compound; space group; system; functional; remark; result; experiment
hexagonal InCuY; P-62m; -; GGA-PBEsol; -; resistivity of a square wire of width 8 nm at 300 K 17.7 μΩ cm; -
tetragonal Pt2Na3B; P4/mbm; -; r2SCAN, from the optical spectrum; -; conduction-electron plasma energy 3.84 eV; -
orthorhombic Li2NaH3; Cmc21; carriers: holes; full matrix elements in PBEsol, on HSE06's bands; -; hole mobility μh (full matrix elements) 4 cm²/(V s); -
orthorhombic Pd3Ba4Si5; Pmm2; -; r2SCAN meta-GGA; -; "maximum atomic magnetic moment μ_max 0.08 Bohr magnetons; saturation magnetic polarisation Js 0.01 T; absolute DOS spin polarization at EF 10 %"; -
orthorhombic SnSe; Pmn21; -; r2SCAN meta-GGA; -; "density 5.63 g/cm³; ΔE vs. competing phases 13 meV atom⁻¹; cohesion energy 3.34 eV per atom"; SnSe (Pnma): density = 6.18 g/cm³ (theoretical (fully dense) density), cohesive energy = 619 kJ/mol (heats of formation)
trigonal YKGe4; P-3m1; -; GGA-PBEsol; -; computed band gap 0.0 eV; -
hexagonal Sn2CuNi; P63/mmc; -; GGA-PBEsol; -; electron-phonon resistivity at 300 K 8 μΩ cm; -
orthorhombic SiCl2; Cmcm; -; r2SCAN+D4; -; mean atomic volume 32 Å³ per atom; SiCl2 (C2/c): volume = 30.35 Å³/atom (293 K, diffraction)
tetragonal Sn2Au2ScY; P-4m2; -; r2SCAN+rVV10; -; conduction-band effective mass 0.45 m_0; -
monoclinic TaO4Cl; P21; -; r2SCAN+rVV10; -; "min. optical phonon freq. 47 1/cm; highest zone-centre phonon wavenumber with the longitudinal-optical (LO) correction 960 1/cm; total width Δω of the hyperbolic spectral ranges 588 1/cm; wavenumber of the lowest infrared-active vibration 83 1/cm"; -
trigonal NaSbB6O12; P-3; -; r2SCAN+rVV10; without LO-TO splitting; maximum zone-center phonon frequency (no LO-TO splitting) 1495 1/cm; -
tetragonal BaGe2P2; P42mc; -; r2SCAN meta-GGA; -; net spin moment 0.0 Bohr magnetons per atom; -
tetragonal NaRbO; P4/nmm; -; r2SCAN meta-GGA; -; mean atomic volume 18 Å³ per atom; -
rhombohedral Mg2SbI; R-3m; -; r2SCAN+rVV10; -; "m*_DOS,e 0.51 m_0; electron effective mass in the lightest direction 0.23 m_0; maximum directional electron effective mass 0.26 m_0; splitting between the lowest and next conduction bands at the conduction band minimum 2.14 eV; hole DOS mass 1.66 m_0; lowest hole effective mass in any crystal direction 0.35 m_0"; -
orthorhombic Rh2CaSrSi4; Amm2; -; r2SCAN meta-GGA; -; "density 4.91 g/cm³; cohesion energy 4.92 eV per atom; total DOS at the Fermi energy 0.393 per eV per atom"; -
rhombohedral AgCs3O; R-3; -; r2SCAN meta-GGA; -; "density 4.11 g/cm³; ΔE vs. competing phases 79 meV atom⁻¹; cohesion energy 2.18 eV per atom"; -
tetragonal Bi4SiTe5; I4/m; -; r2SCAN meta-GGA; -; ΔEf 0.1 eV per atom; -
LaPt5; P6/mmm; -; r2SCAN meta-GGA; -; vF 5.16 10⁵ m/s; -
cubic Pd4Lu3Ca; Im-3m; wavelength: 633, thickness: 10; GGA-PBEsol; -; "smallest principal value of ħω_p 6.15 eV; reflectance at 633 nm 68 %; Q_LSP (−ε′/ε″) at 633 nm 1.24; lightness in CIE L*a*b* colour space 78; CIELAB red–green component 9; CIE b* 19"; -
monoclinic NaPS2; C2/c; -; the Bethe-Salpeter equation (on r2SCAN's bands); -; "BSE-calculated electron–hole binding energy of the lowest-lying spin-singlet exciton 0.764 eV; energy of the first bright exciton relative to the lowest singlet exciton 0.000 meV; first bright exciton's total oscillator strength 0.99 per nm³; lowest bright exciton oscillator strength for optimally polarised light 3.0 per nm³; singlet–triplet exchange splitting of the lowest exciton 204.5 meV"; -
cubic Ti2NiS4; Fd-3m; -; GGA-PBEsol; -; "fully quasi-harmonic average linear thermal expansivity at 300 K using the PBEsol functional 8.1 ppm/°C; proportion of the expansion from γ > 0 modes offset by γ < 0 modes at 300 K in PBEsol 5 %"; -
Mg4ZnO5; I4/mmm; -; HSE06 hybrid DFT; -; computed band gap 4.7 eV; -
triclinic Na2CaC2O6; P1; -; r2SCAN meta-GGA; -; ΔEf -2.1 eV per atom; -
Li2BeH4; Pmn21; -; r2SCAN, of the electrons alone, at long wavelengths; -; "refraction index 1.673; optical birefringence 0.036"; -
triclinic WNa4O5; P-1; -; r2SCAN meta-GGA; -; low-frequency dielectric constant 12; -
Heusler AlTiCo2; -; -; r2SCAN, from the Fermi surface; -; directionally averaged Drude plasma energy 3.93 eV; -
Li2CaGeO4; I-42m; -; at 0 K, r2SCAN; -; "max. clamped EO coefficient rij 1.25 pm/V; clamped n³r along the optimal direction 6.9 pm/V; largest clamped electro-optic figure of merit n³r/ε with ε along the field 0.57 pm/V"; -
Zn2SiO4 phase II; -; -; HSE06 hybrid DFT; -; computed band gap 4.7 eV; Zn2SiO4 (willemite, R-3): band gap = 5.4 eV
cubic Ca4Sb3; I-43d; -; PBEsol, at 300 K with vibrations; -; vibrationally corrected PBEsol equilibrium volume at 300 K 29.74 Å³ per atom; -
monoclinic ScCuSeS; C2/m; -; r2SCAN meta-GGA; -; ΔEf -1.4 eV per atom; -
hexagonal AlGaTh; P-6m2; -; phonons alone in r2SCAN, at 300 K; -; mean free path of conduction electrons at 300 K with the r2SCAN meta-GGA 20.9 nm; -
trigonal Zr2MgCF4; P-3m1; -; r2SCAN+rVV10, from the optical spectrum; -; conduction-electron plasma energy 3.79 eV; -